Crystal  Symmetry  System  Method  Formation enthalpy [eV atom⁻¹]  experiment
K4CrSe2Cl3  P63/mmc  -  r2SCAN+rVV10  -1.77  -
orthorhombic Ca₃Ru₂Ga₂Si₄ (calcium ruthenium gallium silicide)  Immm  -  r2SCAN  -0.64  -
rhombohedral LiNi₂TeO₆  R3  -  r2SCAN  -1.32  -
orthorhombic CaPt(CN)₂  Imma  -  r2SCAN  -0.45  -
rhombohedral Ni₃CoO₄ (nickel cobalt oxide)  R3̄m  -  r2SCAN  -1.14  -
monoclinic CsCr₅Te₂Se₆  C2/m  -  r2SCAN  -0.87  -
orthorhombic BaLuCuS₃ (barium lutetium copper sulfide)  Cmcm  -  PBE  -1.70  -
rhombohedral Ti-Mo-Sn compound TiMo₃Sn  R3m  spin polarisation off  r2SCAN  -0.07  -
hexagonal Ir-Pb-Bi compound Ir₃PbBi₂  P6/mmm  -  r2SCAN  0.37  -
tetragonal Cu₂ZnCl₄ (copper zinc chloride)  I4̄2m  -  r2SCAN+rVV10  -0.94  -
orthorhombic Gd-Ni compound Gd₃Ni  Pnma  -  PBE  -0.23  -
triclinic AlCrVO₇ (aluminum chromium vanadium oxide)  P1  -  r2SCAN  -2.37  -
tetragonal Li₂CoInO₄ (lithium cobalt indium oxide)  P4₁22  -  r2SCAN+U  -1.80  -
monoclinic YScH₄Cl₂  Pm  -  r2SCAN+rVV10  -1.29  -
hexagonal CsScI₃ (cesium scandium iodide)  P6₃/mmc  -  r2SCAN+rVV10  -1.53  -
hexagonal Y₃Mn₃Ga₂B (yttrium manganese gallium boride)  P6̄2m  -  r2SCAN  -0.37  -
monoclinic CuCdO₂ (copper cadmium oxide)  C2  -  r2SCAN  -0.92  -
monoclinic CsAlTe₂ (cesium aluminum telluride)  C2  spin polarisation off  PBE  -0.80  -
TlAgCdSe2  I-4m2  -  r2SCAN+rVV10  -0.43  -
CeCo2Be2  I4/mmm  -  PBE  -0.10  -
trigonal Tl₂BaSe₂ (thallium barium selenide)  P3̄m1  -  r2SCAN  -1.22  -
CuB6S2  C2/m  no spin  PBE  -0.11  -
Au3Hg  R-3m  -  r2SCAN+rVV10  0.05  Au3Hg (phase not stated): formation enthalpy = -2.5 kJ/mol
tetragonal KNa₂CrF₆ (potassium sodium chromium fluoride)  P4mm  -  r2SCAN+U  -2.94  -
monoclinic La₂CoMnO₆ (lanthanum cobalt manganese oxide)  C2/m  -  r2SCAN  -2.83  -
monoclinic NaLi₂NbO₄ (sodium lithium niobium oxide)  Pc  -  HSE06  -2.40  -
monoclinic Cr₂H(NH₂)₅  Pm  -  r2SCAN+rVV10  -0.42  -
monoclinic Be₃O(BO₃)Br  C2  -  r2SCAN+rVV10  -2.54  -
BiTeI  Pnma  -  vdW-DF3-opt2  -0.31  BiTeI (P3m1): formation enthalpy = -82.58 kJ/mol (298 K, EMF data of Aliev and Babanly 2008)
Ta7Fe3B8  P6/mmm  -  PBE  -0.71  -
monoclinic KNiFeCl₆ (potassium nickel iron chloride)  P2₁/m  -  r2SCAN+U+rVV10  -1.23  -
cubic Hf-Pd compound HfPd₃  Pm3̄m  -  r2SCAN  -0.86  HfPd3 (P63/mmc): formation enthalpy = -354 kJ/mol, or -0.917 eV per atom